Calculated properties

At the GFN1-xTB (tight binding) level, monoclinic Ti5CN4 (C2/m, #12) (remark: without LO-TO splitting) shows a top optical phonon of 536 cm-1.
At the PBE level, cubic AsTe (Fm-3m, #225) (+2.4% [111] uniaxial strain) (remark: without LO-TO splitting) shows a top optical phonon of 134 cm-1.
According to PBE, α-hafnium metal (remark: without LO-TO splitting) has a top optical phonon of 99 cm-1.
According to PET-MAD-S 1.6 (machine-learned potential), monoclinic ordered AsSbSe0.5Te2.5 (Pm, #6) (remark: without LO-TO splitting) has a top optical phonon of 202 cm-1.
At the r2SCAN level, CoSbS (P213) (-2.4% biaxial strain in the (001) plane) (remark: without LO-TO splitting) shows a top optical phonon of 374 cm-1.
According to r2SCAN, tetragonal ordered Sc0.5Al0.5N (P4/mmm, #123) (biaxial ε_∥ = -0.8%, (110) plane) (remark: without LO-TO splitting) has a top optical phonon of 672 cm-1.
According to PET-OMat-S (machine-learned potential), ZrTiCr2Fe2 (Amm2) (remark: without LO-TO splitting) has a top optical phonon of 346 cm-1.
At the PET-MAD-S 1.6 (machine-learned potential) level, Al3InN4 (P-43m) (at 3 GPa) (remark: without LO-TO splitting) shows a top optical phonon of 716 cm-1.
At the SevenNet-l3i5+D3(BJ) (machine-learned potential) level, cubic Ga4PN3 (P-43m, #215) (remark: without LO-TO splitting) shows a top optical phonon of 538 cm-1.
At the MACE-MPA-0 (machine-learned potential) level, Pb4S2SeTe (I-4m2) (remark: without LO-TO splitting) shows a top optical phonon of 185 cm-1.
At the PET-OMAD-S (machine-learned potential) level, trigonal Sn3SeTe2 (P-3m1, #164) (at 4 GPa) (remark: without LO-TO splitting) shows a top optical phonon of 151 cm-1.
According to PET-MAD-S 1.6 (machine-learned potential), hexagonal SnPF (P-6m2, #187) (remark: without LO-TO splitting) has a top optical phonon of 267 cm-1.
According to PET-OMat-S (machine-learned potential), SrPt2 (Fd-3m) (remark: without LO-TO splitting) has a top optical phonon of 180 cm-1.
According to PBEsol, ZrGeO4 (I41/a) (remark: without LO-TO splitting) has a top optical phonon of 764 cm-1. Experimentally, it has a highest zone-centre phonon of 802 cm⁻¹ (powder, Raman spectroscopy).
At the MACE-MPA-0 (machine-learned potential) level, Ru3Pt2 (P-3m1) (remark: without LO-TO splitting) shows a top optical phonon of 212 cm-1.
At the PET-MAD-S 1.6 (machine-learned potential) level, tetragonal lead titanium oxide (remark: doubtful: it relaxed to a cell whose proportions differ from the given one's by over 8%; without LO-TO splitting) shows a top optical phonon of 700 cm-1. When it is measured, the highest zone-centre phonon is 794 cm⁻¹ (tetragonal, single crystal, A1(LO3) mode, Raman).